Computed values

| Crystal | Space group | Case | experiment | Theory | Remark | Result |
|---|---|---|---|---|---|---|
| CsCuI3 | No. 194 | same cell size and shape as CsMnI3 | - | LDA | - | net spin moment 0.0 μB/atom |
| AgAl | No. 166 | uniaxial strain ∥ [1-100]: -2% | - | PBEsol | - | density of states within about 0.2 eV of the Fermi energy 0.338 states/eV per atom; strain energy E_s 0.203 meV per atom; longitudinal stress in uniaxial tension (+) or compression (−) -0.728 GPa |
| PdAuAg2 | No. 25 | - | - | EAM (force field) | - | lowest zone-center optical phonon frequency (negative if imaginary) 64.34 cm^-1 |
| ordered Ga1.5Al0.5O3 | No. 148 | - | - | PBE | - | average volume per atom 10 Å3/atom |
| cobalt | No. 225 | uniaxial strain ∥ [110]: -0.5% | unstrained Co (Fm-3m): net moment 1.75 μB/atom (extrapolated to 0 K, by extrapolation from cubic alloys) | PBEsol | - | net spin moment 1.6 μB/atom |
| LaCuS2 | No. 14 | uniaxial strain ∥ [010]: -1% | - | PBE+U | - | calculated band-gap energy 1.6 eV |
| CoNi3Si4 | No. 146 | - | - | LDA | - | average volume per atom 11 Å3/atom |
| rutile-type cobalt(II) fluoride | - | +1.6% equibiaxial strain in (001), other strain components zero | - | LDA | without LO-TO splitting | maximum zone-center phonon frequency (no LO-TO splitting) 458 cm^-1 |
| NbMo3O8 | No. 21 | - | - | PBEsol | doubtful: the run may have ended in a false, metastable or unconverged electronic or spin state | density of states within about 0.4 eV of the Fermi energy 0.746 states/eV per atom; spin polarisation in the vicinity of the Fermi level 13.37 %; largest atomic spin magnetic moment 1.574 Bohr magnetons |
| Ba2YTaS6 | No. 225 | pressurized to 4 GPa | - | PBEsol | - | B_0 91 GPa |
| ordered NiGe0.5Si0.5 | No. 26 | +1.5% equibiaxial strain in (001) | - | LDA | - | longest Ni–X distance (X = first-shell neighbor) 2.767 Å; relative change in the (001) interplanar spacing -1.285 % |
| monoclinic yttrium oxide | No. 12 | - | bulk modulus 159 GPa (powder, pressure-volume equation of state) | MACE-MPA-0 (machine-learned potential) | - | B_0 144 GPa |
| Si5C7 | No. 8 | -0.5% equibiaxial strain in (010) | - | r2SCAN | - | density of states within about 0.4 eV of the Fermi energy 0.084 states/eV per atom; strain energy E_s 0.721 meV per atom; average of the two in-plane principal stresses (tension taken as positive) -2.257 GPa |
| ordered Hf0.5Zr0.5O2 | No. 115 | [110]–[001] shear strain: +1.12% | - | HSE06@PBE | - | calculated band-gap energy 6.3 eV |
| Mo2CrN3 | No. 36 | +2.4% equibiaxial strain in (001) | - | PET-OMat-S (machine-learned potential) | - | average volume per atom 10 Å3/atom |
| NaLi2Cr6O12 | No. 147 | - | - | PBE+U | - | largest atomic spin magnetic moment 2.710 Bohr magnetons |
| Ba2SrZr3O9 | No. 65 | - | - | PBE | - | average volume per atom 15 Å3/atom |
| ordered K2LiAs0.5P0.5 | No. 38 | +3% equibiaxial strain in (001) | - | optB88-vdW | - | strain energy E_s 5.853 meV per atom; average of the two in-plane principal stresses (tension taken as positive) 0.995 GPa |
| KLaZr2O6 | P4/mmm | - | - | PBE | - | Voigt–Reuss–Hill shear modulus 83.09 GPa; Young's modulus E in the Hill approximation 211.5 GPa; second-order elastic constant C11 286.6 GPa; second-order elastic constant C12 67.70 GPa; second-order elastic constant C13 93.56 GPa |
| B1 hafnium nitride | - | - | C44 150 GPa (295 K, neutron scattering), Poisson's ratio 0.25 (cubic), Debye temperature 291 K (NaCl type, 298 K, diffraction, X-ray Debye-Waller factors) | PBE | - | second-order elastic constant C44 112.5 GPa; Poisson's ratio (Voigt–Reuss–Hill average) 0.262; longitudinal sound speed in the polycrystalline material 5.873 km s⁻¹; S-wave velocity of the polycrystalline material 3.337 km s⁻¹; θ_D^el 489.1 K |
| indium | No. 166 | - | - | WC | doubtful | density of states within about 0.4 eV of the Fermi energy 0.415 states/eV per atom |
| Cd5Zn2SSe6 | No. 160 | +1.5% equibiaxial strain in (10-10) | - | PBE | - | hole conductivity effective mass (directional harmonic mean) 0.255 mₑ |
| ZrO2 | P42/nmc | - | Poisson's ratio 0.31 (tetragonal, TZP ceramic); ZrO2 (phase not stated): longitudinal speed of sound 7020 m/s, or 7.02 km/s (ceramic, sample density 5.70 g/cm3), transverse speed of sound 3660 m/s (ceramic, sample density 5.70 g/cm3) | WC | - | Poisson's ratio (Voigt–Reuss–Hill average) 0.316; longitudinal sound speed in the polycrystalline material 7.212 km s⁻¹; S-wave velocity of the polycrystalline material 3.737 km s⁻¹; θ_D^el 557.4 K |
| ordered Cs0.5Na1.5VF6 | No. 115 | - | - | r2SCAN | - | largest atomic spin magnetic moment 0.960 Bohr magnetons |